DFT results

M-YTaO4 was studied in DFT (r2SCAN) (remark: without LO-TO splitting), where its highest phonon wavenumber at q = 0 (without LO–TO splitting) equals 820 1/cm. When it is measured, the highest zone-centre phonon is 825 cm⁻¹ (powder, Raman at room temperature).
Sc3AlO6 in No. 148 was studied in DFT (r2SCAN), where its lattice parameter a equals 8.681 Å, its lattice parameter c equals 10.10 Å, its ρ equals 3.898 g/cm³ and its avg. NN distance r_NN equals 1.955 Å.
Within hybrid DFT (HSE06), TaMo4 in No. 166 is found to have an atomic volume of 16 A^3/atom.
La3FeSn in P4mm was studied in AM05, where its theoretical energy band gap equals 0.0 eV.
Within MACE-MPA-0 (machine-learned potential), Na2AgAsSe4 in No. 82 is found to have a B_0 of 22 GPa.
RbBiS2 in No. 160 was studied in optB88-vdW, where its atomic volume equals 29 A^3/atom.
In4AlP5 in No. 44 was studied in DFT-PBEsol, where its atomic volume equals 24 A^3/atom.
Tl2CdGeS4 in No. 121 was studied in SCAN+rVV10, where its E_f equals -0.6 eV/atom.
AgCu2Ti in No. 119 was studied in DFT (LDA), where its atomic volume equals 13 A^3/atom.
Within r2SCAN+D3(BJ), antifluorite Li2Te (-1.5% biaxial strain in the (001) plane, other dimensions held) is found to have a minimum optical phonon frequency ω_min at the Γ point (imaginary modes negative) of 280.8 1/cm, a direction-averaged optical dielectric constant of 4.648, a long-wavelength refractive index n_∞ averaged over polarisation directions of 2.156 and a Δn (n_e − n_o) of 0.007.
Within SevenNet-l3i5 (machine-learned potential), Ca2CdO3 in Immm is found to have an atomic volume of 15 A^3/atom.
Y2Si2CN6 in No. 71 was studied in DFT-PBEsol, where its atomic volume equals 16 A^3/atom.
Within PBEsol+D3(BJ), 2H delafossite CuAlO2 (-1.2% biaxial strain in the (11-20) plane) is found to have a direction-averaged optical dielectric constant of 5.679 and a long-wavelength refractive index n_∞ averaged over polarisation directions of 2.383. In the lab, unstrained CuAlO2 (R-3m) shows an electronic permittivity of 5.1 (single crystal, in the basal plane, fit to refractive-index dispersion from interference fringes).
Within DFT-PBEsol, Ru2CuPtO8 in Immm is found to have an atomic volume of 10 A^3/atom.
Ta3Pd2 in No. 139 (+2% biaxial strain in the (001) plane) was studied in DFT (r2SCAN) (remark: doubtful), where its energy relative to the unstrained structure equals 11.65 meV per atom.
Within DFT-PBEsol, cubic MgO2 (-3% biaxial strain in the (001) plane) (remark: without LO-TO splitting) is found to have a highest phonon wavenumber at q = 0 (without LO–TO splitting) of 925 1/cm.